Calculated properties

DFT-r2SCAN gives Zr8Co2Ru (C2/m) a shear modulus of 37.4 GPa, a Young's modulus of 101 GPa, a Poisson ratio of 0.36, a density of 7.25 g/cm³, a hydrostatic bulk modulus of 117 GPa and a universal anisotropy index of 0.40.
DFT-r2SCAN gives Al3Hf3NiPdRh (P-6) a shear modulus of 74.0 GPa, a Young's modulus of 192 GPa, a Poisson ratio of 0.30, a density of 9.88 g/cm³, a hydrostatic bulk modulus of 159 GPa and a universal anisotropy index of 0.67.
r2SCAN+rVV10 predicts that HgCdSe2 (P-4m2) has a shear modulus of 13.4 GPa, a Young's modulus of 37.1 GPa, a Poisson ratio of 0.38, a density of 6.81 g/cm³, a hydrostatic bulk modulus of 53.6 GPa and a universal anisotropy index of 1.4.
DFT-r2SCAN predicts that cesium sodium zinc phosphide (CsNaZn2P2) (P-3m1) has a shear modulus of 29.0 GPa, a Young's modulus of 70.7 GPa, a Poisson ratio of 0.22, a density of 4.03 g/cm³, a hydrostatic bulk modulus of 37.1 GPa and a universal anisotropy index of 1.6.
DFT-r2SCAN gives intermetallic SrRhPtSn2 (P4/nmm) a shear modulus of 36.5 GPa, a Young's modulus of 97.5 GPa, a Poisson ratio of 0.34, a density of 9.16 g/cm³, a hydrostatic bulk modulus of 99.4 GPa and a universal anisotropy index of 0.11.
DFT-r2SCAN gives glaserite-type NaO8Rb3Ru2 a shear modulus of 16.9 GPa, a Young's modulus of 42.6 GPa, a Poisson ratio of 0.26, a density of 4.03 g/cm³, a hydrostatic bulk modulus of 29.2 GPa and a universal anisotropy index of 0.64.
r2SCAN+U predicts that calcium cobalt zirconium oxide (Ca2CoZrO6) (P21/c) has a shear modulus of 90.6 GPa, a Young's modulus of 232 GPa, a Poisson ratio of 0.28, a density of 4.75 g/cm³, a hydrostatic bulk modulus of 179 GPa and a universal anisotropy index of 0.09.
DFT-r2SCAN predicts that intermetallic Y4CuZn2Ga (R-3m) has a shear modulus of 36.8 GPa, a Young's modulus of 93.7 GPa, a Poisson ratio of 0.27, a density of 5.78 g/cm³, a hydrostatic bulk modulus of 68.5 GPa and a universal anisotropy index of 0.38.
DFT-r2SCAN predicts that molybdenum chromium silicide (MoCr2Si) (Ama2) has a shear modulus of 140 GPa, a Young's modulus of 341 GPa, a Poisson ratio of 0.22, a density of 7.44 g/cm³, a hydrostatic bulk modulus of 201 GPa and a universal anisotropy index of 0.07.
DFT-r2SCAN gives intermetallic Mg2Ga9Sn (P4/mmm) a shear modulus of 4.7 GPa, a Young's modulus of 13.9 GPa, a Poisson ratio of 0.46, a density of 5.87 g/cm³, a hydrostatic bulk modulus of 56.9 GPa and a universal anisotropy index of 5.9.
DFT-r2SCAN gives AsNi2Te (P-6m2) a shear modulus of 39.4 GPa, a Young's modulus of 107 GPa, a Poisson ratio of 0.36, a density of 8.20 g/cm³, a hydrostatic bulk modulus of 123 GPa and a universal anisotropy index of 0.23.
DFT-r2SCAN gives ordered Zr0.5Ti0.5 (Amm2) a shear modulus of 42.7 GPa, a Young's modulus of 112 GPa, a Poisson ratio of 0.32, a density of 5.66 g/cm³, a hydrostatic bulk modulus of 102 GPa and a universal anisotropy index of 0.17. Measurements on Zr0.5Ti0.5 (alloy, P63/mmc) find a bulk modulus of 93.4 GPa (298 K, ultrasonic sound velocities).
DFT-r2SCAN predicts that intermetallic HfRuGa5 (P4/mmm) has a shear modulus of 49.7 GPa, a Young's modulus of 131 GPa, a Poisson ratio of 0.32, a density of 8.93 g/cm³, a hydrostatic bulk modulus of 122 GPa and a universal anisotropy index of 0.61.
DFT-r2SCAN gives intermetallic Ba3ScIn4 (P4/mmm) a shear modulus of 16.0 GPa, a Young's modulus of 41.3 GPa, a Poisson ratio of 0.29, a density of 5.69 g/cm³, a hydrostatic bulk modulus of 31.8 GPa and a universal anisotropy index of 3.1.
DFT-r2SCAN gives B2LaLiO6Rb2 (P21/c) a shear modulus of 25.3 GPa, a Young's modulus of 66.2 GPa, a Poisson ratio of 0.31, a density of 4.00 g/cm³, a hydrostatic bulk modulus of 56.9 GPa and a universal anisotropy index of 0.28.
DFT-r2SCAN gives molybdenum nickel phosphide (MoNiP) (P-62m) a shear modulus of 101 GPa, a Young's modulus of 267 GPa, a Poisson ratio of 0.33, a density of 8.47 g/cm³, a hydrostatic bulk modulus of 256 GPa and a universal anisotropy index of 0.09. Measurements on MoNiP (P-62m) find a density of 8.26 g/cm³ (ordered Fe2P (C22) type, measured density).
r2SCAN+U+rVV10 gives Ni(H2PO4)2·2H2O (P21/c) a shear modulus of 30.0 GPa, a Young's modulus of 76.4 GPa, a Poisson ratio of 0.27, a density of 2.65 g/cm³, a hydrostatic bulk modulus of 51.1 GPa and a universal anisotropy index of 0.75.
DFT-r2SCAN gives intermetallic Ti2MoGa3 (Cmmm) a shear modulus of 77.0 GPa, a Young's modulus of 196 GPa, a Poisson ratio of 0.28, a density of 7.20 g/cm³, a hydrostatic bulk modulus of 146 GPa and a universal anisotropy index of 1.1.
DFT-r2SCAN gives intermetallic Sc5RuAl4 (P4/mmm) a shear modulus of 52.2 GPa, a Young's modulus of 132 GPa, a Poisson ratio of 0.26, a density of 3.87 g/cm³, a hydrostatic bulk modulus of 90.8 GPa and a universal anisotropy index of 3.4.
DFT-r2SCAN predicts that intermetallic ZrRhAl5 (P4/mmm) has a shear modulus of 78.7 GPa, a Young's modulus of 195 GPa, a Poisson ratio of 0.24, a density of 4.64 g/cm³, a hydrostatic bulk modulus of 123 GPa and a universal anisotropy index of 0.11.
DFT-r2SCAN gives O9SbV3 (Cc) a shear modulus of 11.7 GPa, a Young's modulus of 25.8 GPa, a Poisson ratio of 0.10, a density of 3.17 g/cm³, a hydrostatic bulk modulus of 8.1 GPa and a universal anisotropy index of 2.2.
r2SCAN+rVV10 predicts that C2H5KN3O4PS (P-1) has a shear modulus of 8.8 GPa, a Young's modulus of 22.8 GPa, a Poisson ratio of 0.30, a density of 1.95 g/cm³, a hydrostatic bulk modulus of 17.7 GPa and a universal anisotropy index of 2.6.
r2SCAN+U gives cobalt(III) oxide (Pbcn) a shear modulus of 182 GPa, a Young's modulus of 448 GPa, a Poisson ratio of 0.23, a density of 6.70 g/cm³, a hydrostatic bulk modulus of 279 GPa and a universal anisotropy index of 0.14. Measurements on Co2O3 (phase not stated) find a density of 5.18 g/cm³ (288 to 298 K).
DFT-r2SCAN gives La2YAlC (P4/mmm) a shear modulus of 44.1 GPa, a Young's modulus of 107 GPa, a Poisson ratio of 0.22, a density of 5.01 g/cm³, a hydrostatic bulk modulus of 63.4 GPa and a universal anisotropy index of 0.11.
DFT-r2SCAN predicts that titanium germanide (Ti5Ge3) (P63/mcm) has a shear modulus of 88.5 GPa, a Young's modulus of 219 GPa, a Poisson ratio of 0.24, a density of 5.92 g/cm³, a hydrostatic bulk modulus of 139 GPa and a universal anisotropy index of 0.15.
DFT-r2SCAN gives intermetallic Zr3CoNi2Al3 (P-62m) a shear modulus of 61.4 GPa, a Young's modulus of 162 GPa, a Poisson ratio of 0.32, a density of 6.21 g/cm³, a hydrostatic bulk modulus of 149 GPa and a universal anisotropy index of 1.6.
DFT-r2SCAN predicts that intermetallic LaPtAg2 (Cmcm) has a shear modulus of 23.0 GPa, a Young's modulus of 63.8 GPa, a Poisson ratio of 0.39, a density of 10.5 g/cm³, a hydrostatic bulk modulus of 89.6 GPa and a universal anisotropy index of 2.0.
DFT-r2SCAN gives Pd5SbSi (P4/mmm) a shear modulus of 52.3 GPa, a Young's modulus of 142 GPa, a Poisson ratio of 0.36, a density of 10.2 g/cm³, a hydrostatic bulk modulus of 167 GPa and a universal anisotropy index of 0.55.
DFT-r2SCAN predicts that orthorhombic barium orthosilicate has a shear modulus of 37.8 GPa, a Young's modulus of 97.9 GPa, a Poisson ratio of 0.30, a density of 5.44 g/cm³, a hydrostatic bulk modulus of 79.1 GPa and a universal anisotropy index of 0.44. When it is measured, the density is 5.48 g/cm³ (Eu2+-activated phosphor).
DFT-r2SCAN predicts that FHoO3Se (P21/c) has a shear modulus of 48.6 GPa, a Young's modulus of 120 GPa, a Poisson ratio of 0.23, a density of 6.50 g/cm³, a hydrostatic bulk modulus of 70.0 GPa and a universal anisotropy index of 0.67.
DFT-r2SCAN gives Ca2TiSn2O8 (C2/m) a shear modulus of 53.8 GPa, a Young's modulus of 141 GPa, a Poisson ratio of 0.31, a density of 4.74 g/cm³, a hydrostatic bulk modulus of 122 GPa and a universal anisotropy index of 0.66.
DFT-r2SCAN predicts that hcp gold has a shear modulus of 23.5 GPa, a Young's modulus of 67.0 GPa, a Poisson ratio of 0.43, a density of 18.6 g/cm³, a hydrostatic bulk modulus of 152 GPa and a universal anisotropy index of 0.53. Experimentally, Au (Fm-3m) has a Young's modulus of 78 GPa (isotropic). Experimentally, Au (fc cubic, Fm-3m) has a density of 19.3 g/cm³ (293 K). Experimentally, Au (fcc, Fm-3m) has a shear modulus of 27.9 GPa and a Poisson's ratio of 0.42. Experimentally, Au (phase not stated) has a bulk modulus of 167 GPa (300 K, isothermal, from equation-of-state fit).